Computed values

crystal & symmetry & system & theory & remark & result & experimental value \\
\hline
SnHfSe₂S₂ & - & sheet & RPBE & - & alloy formation energy referenced to the corresponding HfSnSe₄ and HfSnS₄ sheets 3.784 meV per atom & - \\
TaNbP2 & Imm2 & As substituting for P, 25% As & PBE & - & mean density of states in a window of roughly ±0.4 eV centred on E_F 0.242 states/eV per atom & - \\
monoclinic SnGe₄SiN₈ & C2/m & C substituting for N (C_N) (next to 3 Ge and 1 Si), 6.25% C doping & PBEsol & doubtful & total magnetic moment per cell 0.374 Bohr magnetons; highest spin moment of any atom 0.112 Bohr magnetons & - \\
4H-SnSe₂ & - & neutral Se-site vacancy (V_Se) (site 1 of 2), (0001) biaxial strain ε = -3%, 24-atom cell, Se-rich limit & PET-OMat-S+D3(BJ) (machine-learned potential) & - & energy of formation 1.4 eV & - \\
tetragonal TaCrO₄ & I4₁md & - & HSE06 & - & calculated VBM–CBM gap 3.7 eV & TaCrO4 (alloy, P42/mnm): band gap = 2.82 eV (UV-vis diffuse reflectance) \\
tetragonal NbTiBa₂O₆ & P4/mmm & - & PBE & - & lattice parameter a 4.086 Å; c lattice constant 8.162 Å & - \\
tetragonal BiMgK (100) surface & P4/nmm & film thickness 12.2 Å & HSE06@PBE & - & ionization potential (IP) 3.8 eV & - \\
α-Ca & - & - & PBE & - & average volume per atom 42 Å³/atom & volume = 43.93 Å³/atom (298 K, diffraction) \\
rhombohedral ordered Mg₀.₅Hg₀.₅S & R3m & - & PBE & - & lattice parameter a 4.144 Å; c lattice constant 20.11 Å & - \\
orthorhombic PbSO₃ & Pnma & - & PBEsol & - & calculated minimum direct band gap 3.773 eV & - \\
YGa2 & - & (11-20) film, about 13 Å thick & PBE & - & mean density of states in a window of roughly ±0.2 eV centred on E_F 0.633 states/eV per atom & - \\
PtNiS2 & R3m & - & LDA (VWN) & - & mean density of states in a window of roughly ±0.2 eV centred on E_F 0.590 states/eV per atom; average Fermi velocity 4.792 10⁵ m/s & - \\
rhombohedral Sn₂CGe (112̄0) surface & R3m & film thickness 7.9 Å & RPBE & doubtful: it includes the strain energy of another functional's geometry & surface energy per unit area 0.4 J/m² & - \\
monoclinic Nb₂ScYO₈ & P2 & - & WC & doubtful: it includes the strain energy of another functional's geometry & formation energy -3.2 eV atom⁻¹ & - \\
chalcopyrite BeSiN2 & I-42d & (110) surface, 8.6 Å film & RPBE & doubtful: it includes the strain energy of another functional's geometry & surface energy per unit area 2.2 J/m² & - \\
LaBi2FeO6 & R3 & neutral Bi vacancy (site 1 of 2), 30-atom cell & PBEsol & - & mean outward displacement of first-shell atoms from the defect site 0.321 Å; largest displacement of a host atom 0.521 Å & - \\
lonsdaleite Ge (0001) surface & - & d_slab = 6.6 Å, hydrogen termination & r2SCAN & - & ionization potential (IP) 4.6 eV & - \\
tetragonal TaPO₅ (100) surface & P4/nmm & film thickness 12.9 Å & vdW-DF-cx & - & ionization potential (IP) 7.7 eV & - \\
rhombohedral LaNaTe₂ & R3̄m & - & vdW-DF-C09 & doubtful: it includes the strain energy of another functional's geometry & formation energy -1.4 eV atom⁻¹ & - \\
rhombohedral Co₉MoNbTa & R3m & - & PBEsol & - & calculated VBM–CBM gap 0.0 eV & - \\
1T-SnS₂ & - & sheet, 2L & PBE+D3(BJ) & - & ionization potential (IP) 6.7 eV & SnS2 (P-3m1): ionisation energy = 6.44 eV (single crystal, 300 K, slight surface contamination, possible band bending, XPS) \\
HfSn3Te8 & - & sheet & LDA & - & vacuum work function 5.5 eV & - \\
GaAs (110) surface & - & film thickness 4.0 Å & PBEsol & - & average nearest-neighbour interatomic distance 2.410 Å; vertical distance between the film's topmost and bottommost nuclei 2.523 Å; minimum distance between any two atoms 2.410 Å & - \\
TiN & - & B substituting for N (B_N), on 1 of 16 sublattice sites & PBE & - & lattice parameter a 4.264 Å; average of the 6 shortest interatomic distances from the doping site 2.138 Å; relative change in volume per atom 1.028 % & - \\
hexagonal SnMn₃ (0001) surface & P6₃/mmc & film thickness 6.4 Å & vdW-DF-C09 & - & mean density of states in a window of roughly ±0.2 eV centred on E_F 1.409 states/eV per atom; electron spin polarization in an energy window around E_F 4.84 %; highest spin moment of any atom 2.390 Bohr magnetons & - \\
NaLiNb2Br12 & Pc & sheet, 1 layer & LDA & - & E_vac − E_CBM 5.4 eV & - \\
alpha-quartz GeO₂ (0001) surface & P3₁21 & film thickness 9.5 Å & rigid-ion Morse (force field) & - & surface energy per unit area 1.2 J/m² & - \\
triclinic PbSnGe₂Si₂ & P1 & - & vdW-DF-C09 & - & mean density of states in a window of roughly ±0.4 eV centred on E_F 0.217 states/eV per atom; mixing enthalpy with respect to Ima2 SnGeSi and Ima2 PbGeSi 15.62 meV per atom & - \\
hexagonal Ca₂SbBr (112̄0) surface & P6̄m2 & film thickness 5.3 Å & AM05 & - & E_vac − E_CBM 2.2 eV & - \\
orthorhombic ordered Sn₀.₂₅Si₀.₇₅ (100) surface & Fmm2 & d_slab = 8.1 Å, hydrogen termination & PBE & - & distance between the slab's top and bottom atomic planes, not counting H 6.185 Å; shortest distance between non-H atoms 2.351 Å & - \\
orthorhombic CdNa₂SiO₄ & C222₁ & In substituting for Si (In_Si), on 1 of 4 sublattice sites & PBEsol & - & ΔE_sub 7.5 eV & - \\
rhombohedral TaZrC₂ (112̄0) surface & R3̄m & film thickness 6.4 Å & PET-OMAD-S (machine-learned potential) & - & surface energy per unit area 3.5 J/m² & - \\